First-principles data

## CoNi2B2 in C2/m
DFT-r2SCAN results
volume: 8 A^3/atom

## Y3RhAl5 in R-3m
DFT-r2SCAN results
volume: 19 A^3/atom

## CsCl-type RbCl
r2SCAN+rVV10 results
ΔE_f: -2.3 eV atom⁻¹
experiment: RbCl (Fm-3m): formation enthalpy -430.5 kJ/mol, or -2.231 eV/atom (298 K, thermochemical table)

## Ca3VN3 in Cmcm
DFT-HSE06 results
calculated band gap E_g: 1.9 eV